Computed values

LDA predicts that Sr₈Ta₄PN₁₁ (space group C2, No. 5) has a computed largest gap near E_F of 2.025 eV and a computed HOMO-LUMO energy gap ΔE_HL of 2.025 eV.
HSE06 gives Pb substituting for Pt (Pb(Pt)) in platinum pernitride (space group Pa3̄, No. 205) (on 1 of 16 sublattice sites) a computed largest gap near E_F of 2.072 eV and a computed HOMO-LUMO energy gap ΔE_HL of 2.072 eV.
MGGAC predicts that Hg substituting for Cd (Hg(Cd)) in cadmium diphosphide (space group Pna2₁, No. 33) (on 1 of 8 sublattice sites) has a computed largest gap near E_F of 1.898 eV and a computed HOMO-LUMO energy gap ΔE_HL of 1.898 eV. Experiment gives undoped CdP2 (phase not stated) a band gap of 2.02 eV.
PBEsol0 predicts that GeBi₂Te₄ (space group R3̄m, No. 166) has a computed largest gap near E_F of 1.518 eV and a computed HOMO-LUMO energy gap ΔE_HL of 1.518 eV. As measured, GeBi2Te4 (R-3m) has a band gap of 0.2 eV.
HISS predicts that silica (space group P1, No. 1) has a computed largest gap near E_F of 8.550 eV and a computed HOMO-LUMO energy gap ΔE_HL of 8.550 eV. Measurements on SiO2 (quartz, P3121) find a band gap of 9.0 eV (approximate).
TM predicts that pyrite-type tin dioxide (space group Pa3̄, No. 205) has a computed largest gap near E_F of 1.167 eV and a computed HOMO-LUMO energy gap ΔE_HL of 1.167 eV. When SnO2 (rutile, P42/mnm) is measured, the band gap is 3.8 eV (powder, UV-vis-NIR diffuse reflectance).
SCAN predicts that Bi substituting for Te (Bi(Te)) in cesium tellurite (space group P3, No. 143) (on 1 of 6 sublattice sites) has a computed largest gap near E_F of 3.052 eV and a computed HOMO-LUMO energy gap ΔE_HL of 0.803 eV.
DD-r2SCANH gives In substituting for Y (In(Y)) in scheelite yttrium niobate (on 1 of 8 sublattice sites) a computed largest gap near E_F of 5.981 eV and a computed HOMO-LUMO energy gap ΔE_HL of 5.981 eV. When undoped YNbO4 (monoclinic fergusonite, C2/c) is measured, the band gap is 4.55 eV (powder, UV-vis diffuse reflectance).